Computed values

DFT (PBEsol) run on ZrMoSi2C4 in P3m1, P3m1 order with 20% unlike pairs finished: average volume per atom = 12 Å³ per atom
hybrid DFT (HSE06) run on Bi₂PbSr in P4/mmm finished: average volume per atom = 32 Å³ per atom
PET-OMAD-S (machine-learned potential) run on SeSn₃Te₂ in I4/mmm finished: average volume per atom = 29 Å³ per atom
DFT (PBEsol) run on Pt6GeSi2 in Fmmm, +1.6% biaxial strain in the (001) plane finished: average volume per atom = 16 Å³ per atom
DFT (r2SCAN) run on CuBS2 in P21, +0.75% uniaxial strain along [001] finished: average volume per atom = 16 Å³ per atom
DFT (PBEsol) run on LaB6 in Pm-3m finished: average volume per atom = 10 Å³ per atom [measured: volume 10.26 Å³/atom (diffraction)]
DFT (PBEsol) run on InPd in C2/m finished: average volume per atom = 18 Å³ per atom
hybrid DFT (HSE06) run on TaNbGe in P-62m finished: average volume per atom = 17 Å³ per atom
PET-OMat-S (machine-learned potential) run on KLaTe₄ in P4/nbm finished: average volume per atom = 37 Å³ per atom
DFT (r2SCAN) run on calcium squarate in I4₁/amd finished: average volume per atom = 14 Å³ per atom
DFT (r2SCAN) run on AlKTe₂ in P4₂/m, +3% biaxial strain in the (001) plane finished: average volume per atom = 51 Å³ per atom
rVV10 run on ordered Zr₀.₂Ti₀.₈Te₂ in P3̄m1 finished: average volume per atom = 29 Å³ per atom